- ordered LiIn0.5Ga0.5O2 (I-4): DFT (PBEsol) (remark: without LO-TO splitting) ω_max(Γ) 640 1/cm
- ordered W0.5Mo0.5Si0.5Ge1.5 (Amm2): DFT (PBEsol) polycrystalline longitudinal sound velocity 6.377 km/s, vt (polycrystal) 3.991 km/s, Debye temperature from elastic wave velocities 536.9 K
- InSn (P4/mmm): HSE06 hybrid DFT cell volume per atom 27.2 Å³ per atom
- MgZn3Se2Te2 (Amm2): HSE06 hybrid DFT CBM effective mass 0.15 m_e
- YFeB2O6 (R-3): r2SCAN+rVV10 (remark: not the ground state) theoretical energy band gap 1.84 eV
- elemental selenium (Se) (Cmcm): HSE06+D3 cell volume per atom 31.1 Å³ per atom [observed: Se (P21/c): volume 29.25 Å³/atom (150 K, diffraction)]
- CrB-type nickel monoboride: TPSS density of electronic states g(E) within roughly 0.2 eV on either side of the Fermi level 0.283 states/eV per atom, average Fermi velocity 4.675 10⁵ m/s
- YNi3Cu2 (P6/mmm), +1.5% biaxial strain in the (0001) plane: HSE12s+SOC density of electronic states g(E) within roughly 0.2 eV on either side of the Fermi level 0.415 states/eV per atom, strain-induced change in total energy 4.295 meV atom⁻¹, average in-plane stress (tensile positive) 3.266 GPa